Simulation summary

formula & symmetry & functional & volume [Å³/atom] & measured \\
\hline
LaCu$_2$ & P6/mmm, #191 & DFT-PBE & 21.3 & volume = 20.81 Å³/atom (diffraction) \\